Task: estimate the DFT (PBEsol) result for CuAu-type InGaP2 (-1.2% (001) biaxial strain).
Answer: volume per atom 22.3 Å3/atom

Task: estimate the r2SCAN meta-GGA result for Ca1 P2 Sr1 Zn1 (space group Cmc21, #36).
Answer: volume per atom 23.4 Å3/atom

Q: What does PET-OMat-S (machine-learned potential) give for Ag1 Cu2 Pd1 (space group P4/mmm, #123)?
A: The volume per atom is 14.2 Å3/atom.

In experiments on unstrained SiSe2 (Ibam), the volume is 28.25 Å³/atom (diffraction).
Q: What does rev-vdW-DF2 give for orthorhombic SiSe2 (space group Ibam) (+1.5% biaxial strain in the (001) plane)?
A: The volume per atom is 28.5 Å3/atom.

Task: estimate the HSE06 hybrid DFT result for As1 Ba2 Bi1 Ca2 S1 (space group I4mm, #107).
Answer: volume per atom 34.3 Å3/atom

Q: What does HISS give for Ta2Se3 (space group P21/m) (+3% biaxial strain in the (001) plane)?
A: The volume per atom is 20.8 Å3/atom.

Task: estimate the SevenNet-0 (machine-learned potential) result for As2 Mg2 O8 Sr1 (space group R-3, #148).
Answer: volume per atom 12.9 Å3/atom

Q: What does DFT (PBEsol) give for Cs2Mg2Zn6As3P3 (space group Fmm2) (Fmm2 order with 57% unlike pairs)?
A: The volume per atom is 22.4 Å3/atom.